Simulation summary

1. MgZn5O6 (P3m1): PET-OMAD-S (machine-learned potential) volume 11.8 Å³ per atom
2. monoclinic copper cadmium hafnium oxide (Cu2CdHfO4) (C2/m, #12): PBE a-axis length 11.84 angstrom, lattice parameter b 3.308 angstrom, unit-cell edge length c 6.116 angstrom, D_calc 6.836 g/cc, average nearest-neighbour interatomic distance 1.933 angstrom, interaxial angle β in the conventional cell 102.1 degrees
3. trigonal Ge2Au2Te5 (P3m1, #156): r²SCAN (remark: doubtful: it includes the strain energy of another functional's geometry) E_rel (reference: P-3m1 ordering, 29% unlike pairs) 6.619 meV per atom
4. tetragonal ruthenium cobalt vanadium silicide (RuCoVSi6) (I4mm, #107): MACE-MPA-0 (machine-learned potential) bulk modulus 149 GPa
5. rhombohedral ruthenium cobalt silicide (RuCoSi4) (R-3m, #166), at p = 8 GPa: PBEsol volume strain εV -3.850 %
6. orthorhombic tungsten molybdenum sulfide (W3MoS8) (Imm2, #44), (010) in-plane biaxial strain of +2%, no out-of-plane cell relaxation: PBE+D3(BJ) computed Eg 0.73 eV; vs experiment: Mo0.25W0.75S2 (alloy, P63/mmc): band gap = 2.27 eV (1 layer, 300 K, scanning tunnelling spectroscopy)
7. orthorhombic intermetallic MnFe2Pt2Ni7 (Pmmm, #47), +2% [001] uniaxial strain: PBE magnetic moment per atom 1.20 μB/atom
8. β-LiAl: PBEsol enthalpy of formation -0.18 eV per atom; vs experiment: formation enthalpy = -13 kcal/mol (298 K)
9. In3GaO6 (R3): PBE a-axis length 5.448 angstrom, unit-cell edge length c 14.43 angstrom, D_calc 6.849 g/cc, average nearest-neighbour interatomic distance 2.074 angstrom
10. monoclinic calcium zirconium palladium phosphide (CaZrPd4P4) (C2/m, #12), (100) biaxial strain, ε = +0.5%: r²SCAN a-axis length 10.65 angstrom, lattice parameter b 4.027 angstrom, unit-cell edge length c 8.127 angstrom, D_calc 7.012 g/cc, average nearest-neighbour interatomic distance 2.435 angstrom, minimum first-shell coordination distance d_min of Ca 3.099 angstrom
11. Hf2TiS5Se, sheet: WC electron affinity (EA) 5.61 eV
12. tetragonal Zr2N2O (I4/mmm, #139): SevenNet-0 (machine-learned potential) Debye temperature from elastic wave velocities 330.6 K
13. trigonal CdZnSSe (P3m1, #156), at the lattice parameters of HgZnSSe: PBE+D3(BJ) (remark: without LO-TO splitting) maximum zone-center phonon frequency (no LO-TO splitting) 294 1/cm
14. tetragonal hafnium tungsten oxide (HfWO5) (I4mm, #107), at p = 3 GPa: LAK computed minimum vertical band gap 2.159 eV
15. orthorhombic lead iron niobium oxide (Pb2FeNbO6) (Pmm2, #25), FM ordering: LAK (remark: doubtful: it includes the strain energy of another functional's geometry) enthalpy of formation -2.03 eV per atom
16. PdCoSi4 (R-3m), at 10 GPa: rVV10 volume 13.9 Å³ per atom